[revPBE] Mg2SnSe6S, nanosheet (remark: doubtful: it includes the strain energy of another functional's geometry): E_f = -0.46 eV atom⁻¹
[PBE+D3(BJ)] LiOH (space group P4/nmm), -1.6% uniaxial strain along [110]: minimum optical phonon frequency ω_min at the Γ point (imaginary modes negative) = 286.8 cm⁻¹, relative permittivity ε_r (electronic contribution, averaged over directions) = 2.374, long-wavelength index of refraction (isotropic average) = 1.541 [experiment: unstrained LiOH (P4/nmm): refractive index = 1.464 (at 589 nm)]
[rev-vdW-DF2] TiPt4Te6Se4 (space group P3m1), (0001) in-plane biaxial strain of +2.4%: ΔE vs. the undeformed cell = 11.61 meV per atom, average in-plane stress (σ_xx + σ_yy)/2 (tensile > 0) = 3.199 GPa
[GGA-PBEsol] cubic CsPbF3 (space group Pm-3m), uniaxial [001] strain of +1.5%, laterally clamped: effective mass of electrons = 0.41 m₀
[r²SCAN] VMn4CdO8 (space group C2): magnetic moment per atom = 0.00 Bohr magnetons per atom
[LAK] CoAl (space group R-3m): average DOS within approximately ±0.2 eV of the Fermi level = 0.495 states/eV per atom, mean magnitude of the group velocity on the Fermi surface = 4.718 10⁵ m/s, spin polarization near the Fermi level = -42.74 %, highest spin magnetic moment among all atomic sites = 1.562 μ_B
[GGA-PBE] ordered PbZr0.5Ti0.5O3 (space group P4mm): mean atomic volume = 14.3 Å3/atom
[GGA-PBE] B2 RuV (space group Pm-3m): calculated density = 9.319 g/cm^3, average nearest-neighbor distance = 2.601 angstrom, lattice parameter a = 3.003 angstrom, ⟨d_NN⟩ (V site, 8-fold coordination) = 2.601 angstrom [experiment: a = 3 Å (diffraction)]
[vdW-DF-cx] Sc2GaAlO6 (space group Cm): calculated E_g = 3.81 eV
[LDA] AlB4N4P (space group Cm) (remark: doubtful): hole effective mass (harmonic mean over directions) = 0.450 m₀
[GGA-PBEsol] AuCu3-type ThSn3 (remark: doubtful): average DOS within approximately ±0.2 eV of the Fermi level = 0.798 states/eV per atom, mean magnitude of the group velocity on the Fermi surface = 5.787 10⁵ m/s
[r²SCAN] Ca3Mn2O7 (space group Cmc2_1), under uniaxial strain of +1.5% in the [001] direction: first-shell Mn bond distance (max.) = 1.918 angstrom, mean strain normal to the load axis = -0.417 %
[GGA-PBEsol] smithsonite (ZnCO3) (space group R-3c), (0001) in-plane biaxial strain of -0.8%: static k value = 10.0 [experiment: unstrained ZnCO3 (smithsonite, R-3c): static permittivity = 9.5]
[GGA-PBE] alpha-GeTe (space group R3m), +2% biaxial strain in the (0001) plane: minimum optical phonon frequency ω_min at the Γ point (imaginary modes negative) = 72.29 cm⁻¹
[Stillinger-Weber (force field)] ordered CdS0.5Se0.5 (space group P3m1), +3% equibiaxial strain in (11-20), other strain components zero: ΔE vs. the undeformed cell = 19.64 meV per atom, average in-plane stress (σ_xx + σ_yy)/2 (tensile > 0) = 3.804 GPa
[PET-OMat-S (machine-learned potential)] ScMnCo (space group Imma) (remark: not the ground state): E_f = -0.27 eV atom⁻¹
[PBE+D3] CaF2 (space group Fm-3m): minimum optical phonon frequency ω_min at the Γ point (imaginary modes negative) = 243.0 cm⁻¹, relative permittivity ε_r (electronic contribution, averaged over directions) = 2.263, long-wavelength index of refraction (isotropic average) = 1.504, refractive index difference n_e − n_o = 0.000 [experiment: electronic permittivity = 2.05, refractive index = 1.434 (fluorite, visible light); CaF2 (Fm-3m): size of the birefringence = 0.0025 (evaporated film, from columnar microstructure, optic axis normal to film)]
[PW91] GaAlNSb (space group P3m1) (remark: doubtful): average DOS within approximately ±0.2 eV of the Fermi level = 0.287 states/eV per atom, mean magnitude of the group velocity on the Fermi surface = 7.727 10⁵ m/s
[PET-OMAD-S (machine-learned potential)] CuPt-ordered GaAlAs2 (space group R3m) (remark: without LO-TO splitting): highest-frequency Γ mode without LO–TO splitting = 350 cm⁻¹
[GGA-PBE] GaAlBN3 (space group P3m1), P = 4 GPa: volume change = -1.813 %
[GGA-PBE] BaSrTi2O6 (space group Pm), +2.4% biaxial strain in the (001) plane, other dimensions held: average nearest-neighbor distance = 2.060 angstrom, minimum first-shell distance around Ba = 2.806 angstrom, first-shell Ba bond distance (max.) = 3.069 angstrom
[GGA-PBE] TiTaNbN3 (space group Imm2), under uniaxial strain of +0.5% in the [010] direction: mean atomic volume = 10.4 Å3/atom
[PBE+D3(BJ)] InVTe3 (space group P3m1), -1% biaxial strain in the (0001) plane: mean atomic volume = 29.0 Å3/atom
[GGA-PBEsol] TaMo3C4 (space group Pm-3m): bulk modulus = 354 GPa